Experimentally, InN (wurtzite, P63mc) has a Debye temperature of 660 K (calorimetric, calorimetry). When cubic indium nitride is calculated with PBE (remark: doubtful), the longitudinal speed of sound in a polycrystal is 5.263 km/s, the transverse speed of sound in a polycrystal is 2.660 km/s and the elastic Debye temperature is 351.6 K.

When the point defect Hf$_\text{Sc}$ in C15 ScAl$_{2}$ (6.25% Hf) is calculated with r2SCAN (remark: doubtful), the density of states within about 0.4 eV of the Fermi level is 0.484 states/eV per atom.

When the point defect Sb$_\text{Te}$ in Pt1 Te1 (space group R-3m) (25% Sb) is calculated with LDA, the density of states within about 0.4 eV of the Fermi level is 0.488 states/eV per atom.

When a neutral Ta vacancy (10-fold site) in Ta3GeSi5 (space group C2) (27-atom cell) is calculated with r2SCAN+rVV10, the density of states within about 0.4 eV of the Fermi level is 0.283 states/eV per atom.

When an Al3 As3 In2 P2(11-20) slab (space group R3m) (6.2 Å film) is calculated with SevenNet-l3i5 (machine-learned potential), the surface energy is 0.6 J/m2.

When Al10 Cu1 Li1 O16 (space group P2/m) is calculated with PBEsol, the volume is 9 Å³/atom.

When CuGaBr4 (space group P2/m) is calculated with PBE+D3(BJ), the volume is 25 Å³/atom.

We ran PBE on Mg1 O3 Pb1 (space group R3c) and found that its computed widest gap near the Fermi level is 1.042 eV and its computed gap between filled and empty levels is 1.042 eV.

When K2RbTi3P3Br6 (space group P-62m) is calculated with PBEsol, the density is 3.466 g/cm³, the mean distance to the nearest neighbour is 2.623 Å, the lattice constant a is 7.227 Å, the lattice constant c is 9.319 Å, the mean distance from Rb to its 6 nearest neighbours is 3.272 Å and the mean distance from K to its 6 nearest neighbours is 3.151 Å.

In the lab, Ba2PbO4 (I4/mmm) shows a band gap of 1.45 eV (powder, diffuse reflectance). When Ruddlesden-Popper barium orthoplumbate is calculated with HSE06@PBE (remark: doubtful: the step to a band edge, which was taken from another method's bands, may not hold here), the computed band gap is 2.5 eV.

When a Hf3 O8(010) slab (space group Cmmm) (5.6 Å film) is calculated with SevenNet-0 (machine-learned potential), the surface energy is 0.9 J/m2.

When a zinc-blende gallium antimonide(110) slab (space group F-43m) (11.0 Å film) is calculated with SCAN (remark: doubtful: it includes the strain energy of another functional's geometry), the surface energy is 0.6 J/m2.

When a 2D slab of ordered FeS$_{0.5}$Se$_{0.5}$ (space group P2$_{1}$/m) (3 layers) is calculated with LDA (remark: doubtful), the work function is 4.9 eV.

We ran r2SCAN+D3(BJ) on Hf1 Se2 Te2 Ti1 (space group Pm) and found that its lattice constant a is 6.445 Å, its lattice constant b is 3.754 Å and its lattice constant c is 6.504 Å.

We ran PET-MAD-S 1.6+D3(BJ) (machine-learned potential) on the (11-20) surface of beta-NaS (space group P63/mmc) (4.5 Å film) and found that its surface energy is 0.6 J/m2.

When an ordered Zr$_{0.5}$Ti$_{0.5}$Sn(100) slab (space group Pmn2$_{1}$) (6.3 Å film) is calculated with PBEsol, the density of states within about 0.2 eV of the Fermi level is 0.771 states/eV per atom.

We ran PBEsol on a (010) slab of Al3 Cu2 (about 9 Å thick ({331} on the underlying cubic axes), with Mg for the outermost Al) and found that its work function is 3.7 eV.

We ran AM05 on a neutral Li vacancy in Li2NiO2 (space group Immm) (45-atom cell, from the pure elements) (remark: doubtful: it includes the strain energy of another functional's geometry) and found that its defect formation energy is 2.3 eV.

When the point defect Pb$_\text{In}$ (site 1 of 2) in ordered In$_{0.4}$Ga$_{0.6}$As (space group Cm) (1 in 6) is calculated with PBE (remark: doubtful: it includes the strain energy of another functional's geometry), the substitution energy is 1.0 eV.

When a neutral H interstitial in TiTaRu2 (space group Fm-3m) (32-atom cell, from the pure elements) is calculated with MACE-MPA-0 (machine-learned potential), the defect formation energy is 0.4 eV.

When a cesium nickel chloride(11-20) slab (space group P6$_{3}$/mmc) (7.1 Å film) is calculated with MACE-MPA-0+D3(BJ) (machine-learned potential), the surface energy is 0.3 J/m2.

When the point defect Ag$_\text{Pd}$ in palladium (space group Fm-3m) (1 in 27) is calculated with PBE, the substitution energy is -0.1 eV.

When V substituting for Cd in MgCdTe2 (space group R3m) (1 in 7) is calculated with PBE, the lattice constant a is 4.613 Å, the lattice constant c is 22.79 Å, the mean distance from the doped site to its 4 nearest neighbours is 2.740 Å and the change in volume per atom is -1.044 %.

When the (110) surface of cubic K2SiF6 (space group Fm-3m) (11.5 Å film) is calculated with PBE0@PBE, the ionization energy is 10.6 eV.